Simulation summary

compound & space group & case & functional & result & lab value \\
\hline
Mo$_{4}$RhPt$_{3}$ & Amm2 & - & GGA-PBEsol & average DOS within approximately ±0.2 eV of the Fermi level 0.614 states/eV per atom; Voigt–Reuss–Hill shear modulus 168.1 GPa; Young's modulus E in the Hill approximation 425.9 GPa; Poisson's ratio ν$_{H}$ in the Hill approximation 0.267; longitudinal sound speed in the polycrystalline material 5.911 km/s; S-wave velocity of the polycrystalline material 3.333 km/s & - \\
Hf$_{2}$Mo & I4/mmm & - & optB88-vdW & average DOS within approximately ±0.2 eV of the Fermi level 1.427 states/eV per atom; average Fermi velocity 3.195 10⁵ m/s & - \\
Au$_{2}$HgPbTe$_{4}$ & I$\bar{4}$2m & - & r2SCAN meta-GGA & mean atomic volume 34 Å3/atom & - \\
CuIn4Sb & C2/m & on the lattice of AgIn4Sb & r2SCAN meta-GGA & average DOS within approximately ±0.2 eV of the Fermi level 0.424 states/eV per atom & - \\
Ru$_{2}$PtAl$_{3}$ & Cmmm & at p = 4.5 GPa & HSE06 hybrid DFT & calculated energy band gap 0.0 eV & - \\
Ba$_{2}$ZnPb & Fm$\bar{3}$m & - & HSE06 hybrid DFT & softest optical mode frequency at q = 0 (negative if unstable) 52.63 cm^-1 & - \\
Mo$_{3}$WO$_{12}$ & P1 & - & r2SCAN meta-GGA & bulk modulus B 39 GPa & - \\
Ni$_{3}$In$_{2}$Sb & P6/mmm & - & PBEsol+DMFT & largest local d moment surviving at long times in the paramagnet 0.073 μB; maximum short-time (τ = 0) d-shell moment 0.972 μB; quasiparticle mass enhancement factor m*/m$_{b}$ 1.264 & - \\
Ti$_{5}$TaAl$_{2}$C$_{4}$ & P3m1 & - & SevenNet-l3i5 (machine-learned potential) & bulk modulus B 169 GPa & - \\
antiperovskite Gd$_{3}$AlC & - & -1.2% equibiaxial strain in (001) & GGA-PBEsol & softest optical mode frequency at q = 0 (negative if unstable) 50.20 cm^-1 & - \\
rhombohedral Bi & - & -0.8% equibiaxial strain in (11$\bar{2}$0) & r2SCAN meta-GGA & mean atomic volume 36 Å3/atom & unstrained Bi (R-3m): volume = 34.99 Å³/atom (4 K, diffraction) \\
ZrHfGeS6 & P3m1 & on the lattice of ZrTiGeS6 & GW (G0W0 from HSE06) & calculated energy band gap 1.3 eV & - \\